DFT results

LDA gives RbSb (P212121) a calculated bandgap of 0.6 eV. Experimentally, it has a band gap of 0.88 eV. rev-vdW-DF2 predicts that farringtonite (tribasic magnesium phosphate) has a calculated bandgap of 5.1 eV. DD-r2SCANH gives altaite (lead(II) telluride) (based on the r²SCAN-rVV10 crystal structure) (remark: without spin–orbit coupling, which may invert its bands) a calculated bandgap of 1.2 eV. As measured, it has a band gap of 0.31 eV (cubic, 298 K). DD-RSH-CAM with spin-orbit coupling predicts that orthorhombic cadmium orthostannate (with r2SCAN cell and atomic positions) has a calculated bandgap of 3.0 eV. LAK predicts that TlHgCl3 (Pnma) has a calculated bandgap of 3.1 eV. Measurements on it find a band gap of 2.74 eV (single crystal, 292 K, optical absorption edge). HSE06+D3 gives rock salt dysprosium arsenide (remark: 4f levels left out) a calculated bandgap of 0.0 eV. B3LYP gives rock salt rubidium iodide a calculated bandgap of 5.0 eV. Experiment gives it a band gap of 6.1 eV (rocksalt). G0W0@r2SCAN predicts that K3SmAs2S8 (C2/c) (based on the r²SCAN-rVV10 crystal structure) (remark: 4f levels left out) has a calculated bandgap of 3.6 eV. In experiments on it, the band gap is 2.2 eV (UV/vis/NIR spectroscopy). r2SCAN0 predicts that monoclinic thallium gallium diselenide has a calculated bandgap of 2.9 eV. In the lab, TlGaSe2 (C2/c) shows a band gap of 1.95 eV (monoclinic, indirect). B3LYP predicts that dwornikite (NiSO4·H2O) has a calculated bandgap of 5.2 eV. r2SCAN0 predicts that perovskite lanthanum rhodate has a calculated bandgap of 3.2 eV. In experiments on LaRhO3 (Pnma), the band gap is 1.35 eV. rev-vdW-DF2 gives zirconium orthosilicate (ZrSiO4) (I41/amd) a calculated bandgap of 4.7 eV. As measured, it has a band gap of 6.5 eV (body-centred tetragonal, approximate). HSE06+D3 predicts that Ca3WO6 (P21/c) has a calculated bandgap of 4.8 eV. In the lab, it shows a band gap of 3.6 eV (powder, diffuse reflectance). PBE0 gives antimony(III) fluoride (SbF3) (Ama2) a calculated bandgap of 6.5 eV. In the lab, it shows an optical gap of 4.3 eV (UV-vis-NIR absorption edge). vdW-DF2 gives Sr-åkermanite (strontium magnesium disilicate) (P-421m) a calculated bandgap of 4.3 eV. In experiments on it, the optical gap is 7.29 eV (powder, 10 K, host exciton peak in synchrotron VUV excitation spectrum). G0W0@HSE06 predicts that KZn4(BO3)3 (P2/c) (on the r2SCAN structure) has a calculated bandgap of 6.4 eV. r2SCAN+D4 predicts that chalcopyrite zinc germanium arsenide (I-42d) has a calculated bandgap of 0.7 eV. When ZnGeAs2 (I-42d) is measured, the band gap is 1.16 eV (thermal gap, extrapolated to 0 K, conductivity). PBE+D3 predicts that ilmenite nickel titanium oxide (remark: D3 may have made this false) has a calculated bandgap of 1.2 eV. HSE06 gives NaClO3 (P213) a calculated bandgap of 7.7 eV. HISS predicts that CsTa3O6(SeO3)2 (P-3m1) (with r2SCAN cell and atomic positions) has a calculated bandgap of 5.0 eV. LC-ωPBE predicts that chromium(III) oxychloride (CrOCl) (Pmmn) (cell and atomic positions from r²SCAN+U+rVV10) has a calculated bandgap of 8.9 eV. Experiment gives it a band gap of 2.8 eV. rVV10 predicts that CuAs2O4 (P42/mbc) has a calculated bandgap of 1.0 eV. HSEsol gives orthorhombic LuFeO3 (Pnma) a calculated bandgap of 3.6 eV. When it is measured, the optical gap is 2.06 eV (taking the gap as direct, at an unstated temperature, from a Tauc plot of absorbance, on a powder). an optimally tuned hybrid with spin-orbit coupling gives rock salt rubidium bromide (based on the r²SCAN-rVV10 crystal structure) a calculated bandgap of 7.7 eV. In experiments on it, the band gap is 7.4 eV (rocksalt). HSE06 gives RbCuZrSe3 (Cmcm) a calculated bandgap of 1.1 eV. In the lab, it shows a band gap of 0.95 eV (diffuse reflectance). HSE06 gives Ba2YGaTe5 (Cmc21) a calculated bandgap of 1.2 eV. Measurements on it find a band gap of 1.08 eV (powder, diffuse reflectance). vdW-DF3-opt2 gives MoBr3 (Pmmn) a calculated bandgap of 1.1 eV. HSE06 gives Er2CdS4 spinel (with r2SCAN cell and atomic positions) (remark: 4f levels left out) a calculated bandgap of 2.1 eV. In experiments on it, the band gap is 1.8 eV (spinel). SCAN gives A15 V3Sn a calculated bandgap of 0.0 eV. In experiments on V3Sn (Pm-3n), the band gap is 0 eV (A15, a metal, no gap). PBE0 predicts that skutterudite CeRu4P12 has a calculated bandgap of 0.8 eV. In experiments on CeRu4P12 (Im-3), the band gap is 0.09 eV (filled skutterudite, resistivity). HSE06 gives hercynite (iron(II) aluminate) a calculated bandgap of 3.4 eV. HISS gives LuCd4O(BO3)3 (Cm) (with r2SCAN cell and atomic positions) a calculated bandgap of 4.7 eV.